Computed values

crystal  symmetry  lab value  functional  remark  result
3C-gallium phosphide  -  zone-centre TO phonon = 11 THz (given as lowest phonon mode)  r2SCAN0  -  TO(Γ) frequency 371 cm^-1
Ni5Pr  P6/mmm, No. 191  -  vdW-DF-cx  4f moments left out  spin contribution to the Ni magnetic moment 0.35 μB
topaz-OH (Al2SiO6H2)  Pnma, No. 62  -  RPBE  -  unit-cell edge length a 9.114 Å; b 8.737 Å; cell parameter along the c axis 4.770 Å
perovskite TiYO3  Pnma, No. 62  volume = 11.55 Å³/atom (293 K, diffraction)  PBEsol  -  volume per atom 11.3 A^3/atom